compound & space group & system & measured & method & remark & result \\
\hline
Zn$_{2}$SSe & R3m, no. 160 & (11$\bar{2}$0) surface plane, film 3.9 angstroms in thickness & - & PBEsol & - & VBM depth below vacuum 5.9 eV \\
3R-molybdenum disulfide & R3m, no. 160 & 2D slab, 3-layer stack & - & r2SCAN+rVV10 & - & computed energy band gap 1.1 eV \\
alpha-copper indium diselenide & - & (1 1 0) surface plane, film 8.2 angstroms in thickness & CuInSe2 (I-42d): ionisation energy = 5.65 eV (single crystal, (011) face, photoelectron spectroscopy) & HSE06 & - & VBM depth below vacuum 5.7 eV \\
PtCuAl$_{2}$ & P2$_{1}$, no. 4 & - & - & MACE-MPA-0 (machine-learned potential) & - & bulk elastic modulus 155 GPa \\
CuAlTi$_{2}$O$_{6}$ & R3, no. 146 & neutral missing O atom (site 1 of 2), 40-site supercell, all Δμ = 0 relative to the elemental phases & - & SevenNet-0 (machine-learned potential) & - & E$_{form}$ 4.9 eV \\
InP (indium phosphide) & - & (1 1 0) surface plane, film 16.9 angstroms in thickness & surface energy = 0.86 J/m² ((110) face, fracture surface energy) & PET-OMat-S (machine-learned potential) & - & surface energy γ 0.6 J m⁻² \\
Al$_{4}$As$_{3}$P & P$\bar{4}$3m, no. 215 & Pb-for-Al substitution, 1 out of 16 & - & PBEsol & doubtful: it includes the strain energy of another functional's geometry & substitution energy E$_{sub}$ 2.1 eV \\
Mg$_{3}$CdI$_{8}$ & - & 2D slab & - & PET-OMAD-S (machine-learned potential) & - & ΔE$_{f}$ -1.1 eV per atom \\
Sr$_{2}$TiNbO$_{6}$ & I4/m, no. 87 & - & - & PBE & - & a-axis length 5.642 Å; unit-cell parameter c 8.028 Å; density ρ 5.355 g cm⁻³; average nearest-neighbour interatomic distance 2.136 Å; shortest interatomic contact 1.996 Å \\
GaAlP$_{2}$ & R3m, no. 160 & neutral Al antisite on the P site (next to 1 Al and 3 Ga), 28-site supercell, all Δμ = 0 relative to the elemental phases & - & PBEsol & doubtful: it includes the strain energy of another functional's geometry & E$_{form}$ 3.5 eV \\
WMoSe$_{2}$Te$_{2}$ & P3m1, no. 156 & Bi-for-Te substitution (site 3 of 4), 1 out of 12 & - & rev-vdW-DF2 & - & computed gap between the highest occupied and lowest unoccupied levels 0.000 eV \\
2H-tin disulfide & P$\bar{3}$m1, no. 164 & 2D slab, 1-layer slab & - & LDA & - & cleavage energy 0.2 J m⁻² \\